First-principles data

Q: What does DFT (PBEsol) give for Pb₃SeTe₂ (P3̄m1)?
A: The volume per atom is 31.7 Å³/atom.

Task: estimate the PET-OMat-S (machine-learned potential) result for Hg₂Bi (Fd3̄m).
Answer: volume per atom 27.2 Å³/atom

In experiments on Cu (Fm-3m) at ambient pressure, the volume is 11.58 Å³/atom (diffraction).
Q: What does DFT (PBE) give for hcp copper (at 9 GPa)?
A: The volume per atom is 11.4 Å³/atom.

Task: estimate the AM05 result for HfTiVN₃ (P3m1) (+1.6% biaxial strain in the (10-10) plane).
Answer: volume per atom 10.0 Å³/atom

Task: estimate the SevenNet-0+D3(BJ) (machine-learned potential) result for SrSnTi₂O₆ (P4/mmm) (at 4 GPa).
Answer: volume per atom 11.8 Å³/atom

Q: What does MACE-MPA-0 (machine-learned potential) give for Au₂GaSn₂Sb (P4̄m2)?
A: The volume per atom is 25.0 Å³/atom.

Q: What does DFT (PBE) give for HgZn₃Se₄ (Cm)?
A: The volume per atom is 26.0 Å³/atom.

Task: estimate the MACE-MPA-0 (machine-learned potential) result for Eu₃CoO₄ (Pm3̄m).
Answer: volume per atom 14.9 Å³/atom

Q: What does DFT (LDA) give for cubic spinel trigermanium tetranitride?
A: The volume per atom is 9.8 Å³/atom.

Task: estimate the MACE-MPA-0 (machine-learned potential) result for Cd₆Se₅Te (R3).
Answer: volume per atom 31.3 Å³/atom

Task: estimate the DFT (PBE) result for ScInN₂ (P3m1) (+1.2% biaxial strain in the (0001) plane).
Answer: volume per atom 15.4 Å³/atom

Task: estimate the DFT (PBEsol) result for BaAlSiH (P3m1) (-1.6% biaxial strain in the (0001) plane).
Answer: volume per atom 19.9 Å³/atom